Simulation summary

At the MACE-MPA-0 (machine-learned potential) level, inverse Heusler AlCoMn2 shows an average volume per atom of 11.7 Å³/atom.
At the PBEsol level, CoFeB2 (Pmn21, orthorhombic) shows an average volume per atom of 7.6 Å³/atom.
According to PBEsol, Nb3TaGa4O16 (I-42m, tetragonal) has an average volume per atom of 12.2 Å³/atom.
At the PBEsol level, AlB2-type niobium diboride (P6/mmm, hexagonal) shows an average volume per atom of 9.1 Å³/atom.
Measurements on ScN (Fm-3m) find a volume of 11.46 Å³/atom (diffraction). At the LDA level, rock salt scandium mononitride shows an average volume per atom of 10.9 Å³/atom.
Measurements on Au (Fm-3m) find a volume of 16.88 Å³/atom (293 K, diffraction). According to PBEsol, Au (Fm-3m) has an average volume per atom of 17.0 Å³/atom.
According to PBEsol, SnTiMg2O6 (R3, rhombohedral) has an average volume per atom of 10.8 Å³/atom.
Experimentally, ZnTe (F-43m) has a volume of 28.22 Å³/atom (diffraction). At the r²SCAN level, ZnTe (F-43m) shows an average volume per atom of 28.3 Å³/atom.
Experimentally, Si (Ia-3) has a volume of 18.26 Å³/atom (diffraction). According to MEAM (force field), Si (elemental silicon) (Ia-3, cubic) has an average volume per atom of 17.7 Å³/atom.
At the PBEsol level, GaAlLu2O6 (R3, rhombohedral) shows an average volume per atom of 10.5 Å³/atom.
At the MACE-MPA-0 (machine-learned potential) level, ordered W0.5Mo0.5Si2 (Cmmm, orthorhombic) shows an average volume per atom of 13.5 Å³/atom.
At the PBE level, ordered W0.5Mo0.5 (Cmmm, orthorhombic) shows an average volume per atom of 15.9 Å³/atom.